{"formula": "WAg", "sg": "No. 221", "xc": "r2SCAN meta-GGA", "density of states within about 0.2 eV of the Fermi energy [states/eV per atom]": 1.177, "⟨v_F⟩ [10⁵ m/s]": 3.902}
{"formula": "AuBr", "case": "nanosheet, biaxial in-plane strain ε = +1%", "xc": "PBE0@PBE", "calculated band-gap energy [eV]": 3.87}
{"formula": "Ga6Al2P7As", "sg": "No. 156", "xc": "GFN1-xTB (tight binding)", "G_VRH [GPa]": 36.87, "E_Hill [GPa]": 93.64, "elastic tensor component C11 [GPa]": 121.5, "elastic tensor component C12 [GPa]": 47.07, "elastic tensor component C13 [GPa]": 32.28, "elastic tensor component C33 [GPa]": 143.8}
{"formula": "L12 Ag3Au", "sg": "Pm-3m", "case": "on the lattice of Ag3In", "xc": "PET-OMAD-S (machine-learned potential)", "lowest zone-center optical phonon frequency (negative if imaginary) [1/cm]": 90.44}
{"formula": "WReO6", "sg": "No. 123", "xc": "GGA-PBEsol", "D_calc [g/cm^3]": 7.122, "average nearest-neighbour interatomic distance [angstrom]": 1.884}
{"formula": "bridgmanite (MgSiO3)", "sg": "No. 62", "case": "external pressure of 2.5 GPa", "xc": "rigid-ion Morse (force field)", "H − H(Cm) [meV/atom]": -134.0}
{"formula": "Ba2SrTi3O9", "sg": "No. 65", "case": "+1.6% [100] uniaxial strain, lateral dimensions fixed", "xc": "r2SCAN meta-GGA", "remark": "doubtful", "directionally averaged hole effective mass (harmonic mean) [m_0]": 1.254}
{"formula": "Ge2SiN4", "sg": "I-42d", "case": "-1% biaxial strain in the (001) plane", "xc": "GGA-PBEsol", "out-of-plane strain normal to (001) [%]": 1.131}
{"formula": "Sc2Ge2Te5", "sg": "No. 164", "case": "biaxial ε_∥ = -2%, (0001) plane", "xc": "DFT-LDA", "remark": "doubtful: the gap is so narrow that the bands may be inverted", "directionally averaged hole effective mass (harmonic mean) [m_0]": 0.534}
{"formula": "Hf2ZrTiO8", "sg": "P2", "case": "+1.6% uniaxial strain along [001], other dimensions held", "xc": "GGA-PBEsol", "remark": "doubtful", "directionally averaged hole effective mass (harmonic mean) [m_0]": 3.066}
{"formula": "Ag2PbO2", "sg": "No. 15", "xc": "PBE0@PBE", "calculated E_g^dir [eV]": 3.431}
{"formula": "trigonal Te", "sg": "No. 152", "case": "biaxial ε_∥ = -0.75%, (10-10) plane", "xc": "GGA-PBE", "mean atomic volume [A^3/atom]": 34.8, "lab value": "unstrained Te (P3121): volume = 33.94 Å³/atom (diffraction)"}
{"formula": "TlInAsBr", "sg": "No. 69", "case": "biaxial ε_∥ = +1.5%, (001) plane", "xc": "GGA-PBE", "density of states within about 0.2 eV of the Fermi energy [states/eV per atom]": 0.154, "E(ε) − E(0) [meV/atom]": 1.853, "half-trace of the in-plane stress tensor (compression negative) [GPa]": 0.645}
{"formula": "ZnNb2Se6", "sg": "No. 136", "xc": "PET-OMat-S (machine-learned potential)", "formation energy from the elements [eV/atom]": -0.48}
{"formula": "CdI2-type MgI2", "case": "biaxial ε_∥ = +1.6%, (0001) plane", "xc": "GW (G0W0@PBE)", "calculated band-gap energy [eV]": 5.09}
{"formula": "HfSnGe2O8", "sg": "No. 82", "xc": "SevenNet-l3i5 (machine-learned potential)", "remark": "without LO-TO splitting", "highest phonon wavenumber at q = 0 (without LO–TO splitting) [1/cm]": 756}